Crystal & Space group & Functional & V_atom (MLIP) [Å³ per atom] & MLIP formation energy [eV atom⁻¹] & MLIP-predicted energy above the convex hull of competing phases [meV per atom] & measured \\
\hline
AgCuS & C2/m & the learned potential PET-MAD, at its own relaxed structure and not DFT's & 17.44 & -0.118 & 65 & AgCuS (Pmc21): volume 17.63 Å³/atom (120 K, diffraction) \\
LiBe2BO3F2 & P21 & the learned potential PET-MAD, at its own relaxed structure and not DFT's & 9.99 & -3.033 & 58 & - \\
LiIrZn2 & R-3m & the learned potential PET-MAD, at its own relaxed structure and not DFT's & 14.17 & -0.179 & 181 & - \\
ScPd2Hg & Fm-3m & the learned potential PET-MAD, at its own relaxed structure and not DFT's & 17.50 & -0.694 & -7 & - \\
LaRhB & C2/c & the learned potential PET-MAD, at its own relaxed structure and not DFT's & 17.97 & -0.596 & 121 & - \\
Hf3OsPt4In2 & R-3m & the learned potential PET-MAD, at its own relaxed structure and not DFT's & 17.85 & -0.855 & 82 & - \\
K3MnBr3Cl2 & P63/mcm & the learned potential PET-OMATPES, at its own relaxed structure and not DFT's & 28.73 & -1.816 & 81 & - \\
LiRhH3 & Pm-3m & the learned potential PET-MAD, at its own relaxed structure and not DFT's & 7.88 & -0.343 & -29 & - \\
MgBeH4 & P3121 & the learned potential PET-MAD, at its own relaxed structure and not DFT's & 9.17 & -0.143 & 38 & - \\